formula	space group	system	method	remark	calculated smallest direct gap [eV]	experimental value
1T-tin diselenide	-	2D form, 4 layers	HSEsol	-	1.494	bulk SnSe2 (CdI2 type, P-3m1): smallest direct gap = 1.62 eV (single crystal, 300 K, forbidden direct transitions, optical absorption edge)
Li2ScBiS4	C2/m, #12	(010) facet, 3.8 Å film	LDA	-	2.758	-
Li2LuBiS4	C2/m, #12	(010) facet, 9.6 Å film	HSE06@PBE	-	2.132	-
1T-hafnium disulfide	-	-	HSE06@PBE	-	2.931	-
ordered NaBr0.5Cl0.5	P4/mmm, #123	-	PBE+D3	-	4.589	-
α-quartz silica	P3_121, #152	-	HSE06	-	7.876	SiO2 (P42/mnm): optical gap = 8.75 eV (single crystal, 290 K, optical absorption threshold)
15R-zinc sulphide	-	(11-20) facet, 7.6 Å film	r2SCAN	-	3.199	bulk ZnS (zincblende, F-43m): band gap = 3.7 eV (300 K)
Zn2STe	R3m	(11-20) surface, 8.2 Å film	HSE06@PBE	-	2.619	-
NaCl-type lithium bromide	-	(001) facet, 16.5 Å film	WC	-	4.847	bulk LiBr (rock salt, Fm-3m): band gap = 7.6 eV (mostly low-temperature values)
alpha-lithium aluminum oxide	R-3m, #166	-	rSCAN	-	7.435	-
aluminium vanadate	I-4m2, #119	(100) facet, 3.7 Å film	PBE	-	2.873	-
ordered HgS0.5Se0.5	P3m1, #156	(11-20) facet, 4.3 Å film	HSEsol	-	2.236	-
ordered Mg0.5Zn0.5O	R-3m, #166	-	PBE0@PBE	-	5.563	Mg0.5Zn0.5O (alloy, P63mc): band gap = 4.5 eV (film)
Bi3Sb3Se4Te5	Cm, #8	-	PBE+D3(BJ)	doubtful: the gap is so narrow that the bands may be crossed or inverted	0.104	-
In2GaP3	P3m1, #156	(11-20) facet, 8.1 Å film	PBE0@PBE	-	2.855	-
CsAg3S2	C2/m	-	PBEsol	-	0.394	-
tetragonal PWO	-	(001) facet, 6.0 Å film	PBE0@PBE	-	5.580	bulk PbWO4 (scheelite, I41/a): band gap = 3.9 eV
Na2LiN3O6	Imm2, #44	(010) facet, 10.3 Å film	PBEsol	-	2.455	-
cubic gallium phosphide	-	(110) facet, 9.6 Å film	HSE06@PBE	-	2.379	bulk GaP (zincblende, F-43m): smallest direct gap = 2.78 eV (300 K, at zone centre)
NbNO	I41md	(110) surface, 5.6 Å film	HSE06@PBE	-	3.329	NbNO (P21/c): band gap = 2.1 eV (film)
Ga4AlP5	-	(100) film, about 9 Å thick ({310} on the underlying cubic axes)	PBE0@PBE	-	2.667	-
Ga2AlP2As	P3m1, #156	(11-20) facet, 7.8 Å film	PBE0@PBE	-	2.856	-
PbSiN2	P3m1, #156	2D form, 1 layer	HSE06@PBE	-	2.563	-
In3Se2S	Cm	sheet, 1 layer	PBEsol+D3	-	1.948	-
Pb4SnSe5	R-3m	(010) surface, 8.6 Å film	PBE	-	0.859	-
hafnium diselenide	P2_1/c, #14	(001) facet, 16.2 Å film	PBE	-	1.027	bulk HfSe2 (1T, P-3m1): smallest direct gap = 2.02 eV (reflectivity)
In2AlP3	Imm2, #44	(010) facet, 12.2 Å film	HSE06@PBE	-	2.296	-
GeSiO4	Cmmm	-	HSE06	-	4.571	-
corundum-type gallium(III) oxide	-	(0001) facet, 4.5 Å film	HSE06@PBE	-	4.039	bulk Ga2O3 (α (corundum), R-3c): smallest direct gap = 5.3 eV
ordered W0.5Mo0.5O3	Pm, #6	2D form, 2 layers	LDA	-	1.585	-
Ga2AlP3	Imm2	-	LDA	-	1.863	-
ordered Sc0.75Al0.25N	R-3m, #166	-	HSE06	-	2.661	-